Calculated properties

r²SCAN predicts that ZnCd2F2Br4 [Immm] has a crystallographic density Dx of 4.330 g cm⁻³ and a mean nearest-neighbor separation of 2.349 angstrom. r2SCAN+rVV10 gives 3R-MoS2 (biaxial ε∥ = +1.5%, (0001) plane) a min. optical phonon freq. at Γ (imag. as negative) of 282.6 1/cm. PBE predicts that CdZn3S2Se2 [P3m1] (-3.6% biaxial strain in the (0001) plane) has a volume per atom of 22.1 Å^3/atom. PET-OMat-S (machine-learned potential) predicts that Co2PdNi [Pmmm] has a ΔHf of 0.05 eV per atom. MACE-MPA-0 (machine-learned potential) predicts that CoPd3Se2Te2 [P3m1] (remark: without LO-TO splitting) has a maximum zone-center phonon frequency (no LO-TO splitting) of 173 1/cm. GFN1-xTB (tight binding) gives NTi (uniaxial ε_[110] = +1.5%, ε⊥ = 0) (remark: without LO-TO splitting) a maximum zone-center phonon frequency (no LO-TO splitting) of 287 1/cm. PBEsol gives cubic Ag2O a min. optical phonon freq. at Γ (imag. as negative) of 43.92 1/cm. LDA gives CaCoO2 [P4/mmm] a magnetic moment of 0.48 μB/atom. Experiment gives W (Im-3m) a volume of 15.85 Å³/atom (298 K, diffraction). PBEsol predicts that W [I4/mmm] has a volume per atom of 16.1 Å^3/atom. In experiments on HfO2 (monoclinic, P21/c), the smallest direct gap is 5.61 eV (powder, 300 K, diffuse reflectance). WC predicts that c-HfO2 has a calculated Eg^dir of 3.633 eV. PET-MAD-S 1.6 (machine-learned potential) gives ordered MgSe0.75Te0.25 [P3m1] a G_Hill of 15.92 GPa, a Young's modulus E in the Hill approximation of 42.64 GPa, an elastic stiffness coefficient c11 of 67.57 GPa, an elastic stiffness coefficient c12 of 34.92 GPa, an elastic stiffness coefficient c13 of 30.77 GPa and an elastic stiffness coefficient c33 of 69.64 GPa. LDA predicts that InSi [P6_3mc] (remark: doubtful: it includes the strain energy of another functional's geometry) has an E − E(I-4m2) of 105.5 meV atom⁻¹.